Simulation summary

Ta2ZrHfSe8 (No. 10) (+4.5% biaxial strain in the (001) plane) was studied in rev-vdW-DF2, where its density of states within about 0.4 eV of the Fermi level equals 0.506 states/eV per atom, its energy relative to the unstrained cell equals 39.19 meV/atom and its mean in-plane stress, positive in tension equals 5.571 GPa.
MnNbP (No. 62) (-3% uniaxial strain along [010]) was studied in GGA-PBE, where its longest distance from Mn to its first shell of neighbours equals 2.965 Å and its mean transverse strain equals 1.409 %.
HfSnCu2O4 (No. 8) (on the lattice of Cu2SnGeO4) was studied in rev-vdW-DF2, where its mean distance to the nearest neighbour equals 2.109 Å and its mean distance from the Hf site to its 2 nearest neighbours equals 2.014 Å.
CoTlNa3O3 (No. 9) was studied in PBE+U, where its energy of formation equals -1.30 eV per atom.
As measured, MgCu2La2 (P4/mbm) has a volume of 24.86 Å³/atom (diffraction). MgCu2La2 (No. 127) was studied in GGA-PBE, where its volume equals 24.9 Å³ per atom.
Ta3NbCo8 (R3m) (-1.5% biaxial strain in the (0001) plane) was studied in GGA-PBE, where its strain normal to the (0001) plane equals 1.126 %.
Experiment gives unstrained NiSi (Pnma) a volume of 12.10 Å³/atom (diffraction). Within GGA-PBEsol, NiSi (No. 59) (-1.2% biaxial strain in the (100) plane) is found to have a volume of 11.3 Å³ per atom.
NbInPb2O6 (No. 25) was studied in r2SCAN+rVV10, where its hole mass (harmonic mean over directions) equals 0.739 m_e.
Zn2SeTe (P3m1) was studied in PW91, where its energy of formation equals -0.57 eV per atom.
SnMoS2Se2 (No. 156) (on the lattice of ZrSnS2Se2) was studied in LAK, where its theoretical band gap equals 0.00 eV.
Within GGA-PBE, Ni6Si2Ge (No. 174) is found to have a density of states within about 0.2 eV of the Fermi level of 0.339 states/eV per atom.
Zn3MgO4 (No. 44) was studied in SevenNet-0 (machine-learned potential), where its energy of formation equals -1.72 eV per atom.
Within PET-OMAD-S (machine-learned potential), Al4Ti3Nb (No. 123) is found to have a shear modulus (Hill average) of 64.75 GPa and a Young's modulus (Hill average) of 163.1 GPa.
Within GGA-PBE, LuSiGeNbO8 (No. 119) is found to have a lattice constant a of 6.741 Å, a lattice constant c of 6.124 Å, a density of 5.926 g/cm³, a mean distance to the nearest neighbour of 1.777 Å, a shortest distance from Si to its first shell of neighbours of 1.642 Å and a longest distance from Si to its first shell of neighbours of 1.642 Å.
Within revTPSS, a two-dimensional structure of AuBr is found to have an electron affinity of 5.52 eV.
Pd2AgAu (Fm-3m) was studied in r²SCAN, where its theoretical band gap equals 0.00 eV.
Within GGA-PBE, SnCdSeTe (No. 156) (on the lattice of CdZnSeTe) (remark: without LO-TO splitting) is found to have a top optical phonon of 211 cm⁻¹.
As measured, ScN (Fm-3m) has a volume of 10.94 Å³/atom (diffraction). rock-salt ScN (No. 225) was studied in rev-vdW-DF2, where its volume equals 11.3 Å³ per atom.
Within DFT-LDA, CoFeMn2 (No. 25) (remark: doubtful) is found to have a density of states within about 0.2 eV of the Fermi level of 1.156 states/eV per atom and a mean Fermi velocity of 2.740 10⁵ m/s.
Within GGA-PBE, Ni16Mn6As7 (No. 225) is found to have a largest spin moment on one atom of 3.670 μB.
Nb3TaS4Se4 (No. 156) (+2.4% biaxial strain in the (0001) plane) was studied in PBE+D3(BJ), where its volume equals 20.7 Å³ per atom.
Within HSE06+D4, Cu7InO4 (No. 12) (-1% uniaxial strain along [001]) is found to have a theoretical band gap of 1.34 eV.
AlHgEu2 (No. 225) was studied in GGA-PBE, where its density equals 7.773 g/cm³, its mean distance to the nearest neighbour equals 3.328 Å, its lattice constant a equals 7.687 Å and its mean distance from the Al site to its 8 nearest neighbours equals 3.328 Å.
Within GGA-PBEsol, GaInNAs (No. 156) (+1% uniaxial strain along [0001]) is found to have a mean transverse strain of -0.212 %.